DFT results

| formula | space group | theory | result | experiment |
|---|---|---|---|---|
| cubic perovskite cesium tin chloride | - | vdW-DF-cx | average volume per atom 34 Å^3/atom | volume 33.35 Å³/atom (diffraction) |
| UN | Fm-3m | GGA-PBE | length of lattice vector a 4.869 Å | a = 4.89 Å (rocksalt, 300 K) |